{"formula": "GeSiCSn", "sg": "P3m1", "case": "-2.4% uniaxial strain along [11-20], other dimensions held", "xc": "DFT-LDA", "calculated Eg [eV]": 0.00}
{"formula": "zinc germanium nitride", "sg": "R3m", "case": "at 10 GPa", "xc": "GGA-PBE", "calculated Eg [eV]": 0.00, "measured": "ZnGeN2 (Pna21) at ambient pressure: band gap = 3.2 eV (powder, diffuse reflectance at room temperature)"}
{"formula": "t-hafnia", "case": "at 10 GPa", "xc": "HSE06@PBE", "calculated Eg [eV]": 6.40, "measured": "HfO2 (amorphous) at ambient pressure: band gap = 5.7 eV (electron energy loss spectroscopy)"}
{"formula": "barite-type lead chromate", "xc": "HSEsol", "calculated Eg [eV]": 2.83, "measured": "PbCrO4 (monazite, monoclinic P21/n, P21/c): band gap = 2.3 eV (optical absorption)"}
{"formula": "tetragonal BTO", "sg": "P4mm", "case": "+1% biaxial strain in the (100) plane, other dimensions held", "xc": "r²SCAN", "calculated Eg [eV]": 2.20, "measured": "unstrained BaTiO3 (tetragonal, P4mm): band gap = 3.2 eV"}
{"formula": "ordered In0.8Ga0.2Sb", "sg": "R3m", "case": "+1% uniaxial strain along [11-20], other dimensions held", "xc": "GGA-PBE", "calculated Eg [eV]": 0.00, "measured": "unstrained In0.8Ga0.2Sb (alloy, F-43m): band gap = 0.23 eV (polycrystal, 300 K, electrical and optical)"}
{"formula": "AlBN2", "sg": "P3m1", "case": "-4.5% biaxial strain in the (0001) plane", "xc": "GGA-PBE", "calculated Eg [eV]": 3.10}
{"formula": "Cs2PbGeI6", "sg": "P4/mmm", "xc": "HSE03", "calculated Eg [eV]": 1.24}
{"formula": "Ge5C3", "sg": "P3m1", "xc": "r²SCAN", "calculated Eg [eV]": 0.00}
{"formula": "vacancy-ordered double perovskite Rb2ZrCl6", "sg": "Fm-3m", "xc": "DFT-LDA", "calculated Eg [eV]": 3.34}
{"formula": "α-Ga2O3", "sg": "R-3c", "case": "+2% biaxial strain in the (0001) plane", "xc": "GLLB-SC", "calculated Eg [eV]": 4.42, "measured": "unstrained Ga2O3 (α, corundum, R-3c): band gap = 5.1 eV"}
{"formula": "ordered Ge0.5Si2.5N4", "sg": "Pm", "case": "-1% biaxial strain in the (010) plane", "xc": "GFN1-xTB (tight binding)", "calculated Eg [eV]": 4.15}